Calculated properties

As measured, RhSn2 (I4/mcm) has a volume of 19.25 Å³/atom (diffraction). r2SCAN+rVV10 predicts that RhSn2 (I4/mcm, tetragonal) has an average volume per atom of 19 Å³ per atom. rSCAN gives ZrRuPdGa (I-4m2, tetragonal) an electronic density of states near the Fermi level (within about 0.2 eV) of 0.286 states/eV per atom and a ⟨vF⟩ of 6.588 10⁵ m/s. HISS predicts that Co2Sn2Si (P-3m1, trigonal) has an electronic density of states near the Fermi level (within about 0.2 eV) of 0.423 states/eV per atom, an elastic stiffness constant C11 of 236.2 GPa, an elastic stiffness constant C12 of 114.6 GPa, an elastic stiffness constant C13 of 68.99 GPa, an elastic stiffness constant C33 of 16.06 GPa and an elastic stiffness constant C44 of -44.65 GPa. DFT (PBEsol) gives Cu2PS4 (I-42m, tetragonal) (+2.4% biaxial strain in the (001) plane, other dimensions held) an electronic density of states near the Fermi level (within about 0.2 eV) of 0.940 states/eV per atom, a total energy per atom referenced to zero strain of 5.892 meV atom⁻¹ and an average of the two in-plane principal stresses (tension taken as positive) of 1.935 GPa. DFT (PBEsol) gives CsAgAsCl6 (C2, monoclinic) (+1% uniaxial strain along [001]) a total energy per atom referenced to zero strain of 0.122 meV atom⁻¹ and a σ_uniaxial (tensile > 0) of 0.085 GPa. hybrid DFT (HSE06) gives FrPtH (Cmcm, orthorhombic) a me* of 0.45 m₀. BEEF-vdW predicts that NbRuCo2 (P4/mmm, tetragonal) has a K0 of 236 GPa. TASK gives Al2BP2As (I-4m2, tetragonal) a directional harmonic mean hole mass ⟨1/mh*⟩⁻¹ of 0.308 m₀. evGW0@r2SCAN predicts that Zn2HgSTe2 (Imm2, orthorhombic) has a computed minimum direct band gap of 1.259 eV. vdW-DF3-opt2 gives Ta2Nb2Au (C2/m) a computed E_gap of 0.0 eV. DFT (PBEsol) predicts that Ni2Ta4S7O5 (Amm2, orthorhombic) has an average volume per atom of 18 Å³ per atom. In the lab, InSb (F-43m) at ambient pressure shows a thermal conductivity of 15.5 W/(m K) (lattice part). DFT (r2SCAN) predicts that zinc-blende InSb (F-43m) (at 3 GPa) has a lattice thermal conductivity at room temperature, averaged over x, y and z of 16.40 W/mK and an average κL at room temperature (isotopically pure) of 16.54 W/mK. HISS+SOC predicts that Au3Ga2 (P-3m1, trigonal) has an electronic density of states near the Fermi level (within about 0.2 eV) of 0.221 states/eV per atom. hybrid DFT (HSE06) predicts that ZnAgVO4 (I-4, tetragonal) has an average volume per atom of 16 Å³ per atom. r2SCAN+SOC predicts that NbW3Mo6 (Amm2, orthorhombic) (remark: doubtful: it includes the strain energy of another functional's geometry) has a ΔHf of 0.0 eV per atom. DFT (r2SCAN) gives InGa2AlP4 (I-42m, tetragonal) (remark: without LO-TO splitting) a highest Γ-point phonon frequency of 449 cm-1.